Simulation summary

TaNbN2 (Cm), -1% biaxial strain in the (010) plane / PBE / N(E) within ~0.4 eV of E_F 0.531 states/eV per atom
AlAuPt10P2 (Pmmm, #47), +1.5% biaxial strain in the (001) plane / PBE (remark: doubtful) / N(E) within ~0.4 eV of E_F 0.448 states/eV per atom
W5Ge3 (P63/mcm, #193), -0.5% biaxial strain in the (10-10) plane / PBE / N(E) within ~0.4 eV of E_F 0.679 states/eV per atom
spinel FeCr2S4 (Fd-3m) / r2SCAN / N(E) within ~0.4 eV of E_F 0.375 states/eV per atom / spin polarisation near the Fermi level 99.29 % / maximum local spin moment 3.258 Bohr magnetons; vs lab value: ordered moment 4.2 μB (for Fe, at 4.2 K, by neutron diffraction, on a powder)
filled skutterudite Ru4LaP12, +0.5% uniaxial strain along [001] / PBEsol / N(E) within ~0.4 eV of E_F 0.208 states/eV per atom / energy relative to the unstrained structure 0.297 meV per atom / σ_uniaxial (tensile > 0) 1.260 GPa
MoWNb2Te8 (Pmm2, #25) / rev-vdW-DF2 (remark: doubtful) / N(E) within ~0.4 eV of E_F 0.518 states/eV per atom
NbTaCN (R-3m, #166), R-3m order with 12% unlike pairs / PBEsol / N(E) within ~0.4 eV of E_F 0.311 states/eV per atom / total energy minus that of the R-3m configuration in which 25% of pairs are unlike 1.635 meV per atom
Co2Si-type Ni2Ge, -2% biaxial strain in the (100) plane / r2SCAN / N(E) within ~0.4 eV of E_F 0.426 states/eV per atom
Ti3Zr4HfSi8 (Pm, #6) / rSCAN / N(E) within ~0.4 eV of E_F 0.325 states/eV per atom
MoB4 (Immm, #71) / r2SCAN+rVV10 / N(E) within ~0.4 eV of E_F 0.087 states/eV per atom
MnPt2Fe (Pmmm, #47) / LAK / N(E) within ~0.4 eV of E_F 0.406 states/eV per atom / maximum local spin moment 3.909 Bohr magnetons
TiV2MoN4 (P-3m1), P-3m1 order with 9% unlike pairs / TPSS / N(E) within ~0.4 eV of E_F 0.416 states/eV per atom
Nb3WO8 (Pmmm, #47) / PW91 / N(E) within ~0.4 eV of E_F 0.481 states/eV per atom
V8N5 (Cmmm, #65) / PBE / N(E) within ~0.4 eV of E_F 0.773 states/eV per atom
Pb3Pd8Si (P-6m2, #187), at 12 GPa / SCAN / N(E) within ~0.4 eV of E_F 0.405 states/eV per atom
W7HfN8 (Cmmm, #65) / r2SCAN+rVV10 / N(E) within ~0.4 eV of E_F 0.470 states/eV per atom
Sn3CuAu2 (R-3c, #167) / RPBE (remark: doubtful: the average over energy may be far from the value at the Fermi level itself, and can even change the other way) / N(E) within ~0.4 eV of E_F 0.349 states/eV per atom
CuLi6Cl8 (Fm-3m, #225) / PBE / N(E) within ~0.4 eV of E_F 0.199 states/eV per atom / spin polarisation near the Fermi level -73.03 % / maximum local spin moment 0.527 Bohr magnetons
Ca2Ir2O5 (Pbam) / LDA / N(E) within ~0.4 eV of E_F 0.540 states/eV per atom
Pd8In3Bi (P-6m2) / PBE / N(E) within ~0.4 eV of E_F 0.457 states/eV per atom
VTa3O8 (Immm, #71), at 20 GPa / PBEsol / N(E) within ~0.4 eV of E_F 0.389 states/eV per atom / spin polarisation near the Fermi level 20.67 %
Mo6PbSe4S4 (P-1) / PBEsol (remark: doubtful: the average over energy may be far from the value at the Fermi level itself, and can even change the other way) / N(E) within ~0.4 eV of E_F 0.464 states/eV per atom
TiPO4 (Cmcm, #63), +1% biaxial strain in the (010) plane, other dimensions held / r2SCAN (remark: doubtful) / N(E) within ~0.4 eV of E_F 0.211 states/eV per atom
Ni7Co2Fe2Ti (P-4m2, #115) / MS2 / N(E) within ~0.4 eV of E_F 0.437 states/eV per atom / spin polarisation near the Fermi level -30.96 % / maximum local spin moment 3.054 Bohr magnetons